Ti3Nb2C4 (C2/m), -1.2% biaxial strain in the (010) plane by r²SCAN => atomic volume 11.5 Å³ per atom
RhSr3C3P2N (Pm) by r²SCAN => atomic volume 21.6 Å³ per atom
InSCl (R3m) by rev-vdW-DF2 => atomic volume 27.7 Å³ per atom
FeSi2 (P6/mmm) by r²SCAN => atomic volume 13.0 Å³ per atom [lab value: FeSi2 (P4/mmm): volume = 12.47 Å³/atom (diffraction)]
VBPO (P4/nmm) by r²SCAN => atomic volume 12.5 Å³ per atom
SnZr2SSe5 (Cm), (001) plane strained biaxially by +1.6% by PET-MAD-S 1.6+D3(BJ) (machine-learned potential) => atomic volume 25.7 Å³ per atom
α-PbO2-type SnO2 (Pbcn), -3% biaxial strain in the (100) plane by GGA-PBEsol => atomic volume 11.7 Å³ per atom [lab value: unstrained SnO2 (P42/mnm): volume = 11.97 Å³/atom (diffraction)]
o-Zr3N4 by MACE-MPA-0 (machine-learned potential) => atomic volume 12.7 Å³ per atom [lab value: Zr3N4 (I-43d): volume = 10.94 Å³/atom (diffraction)]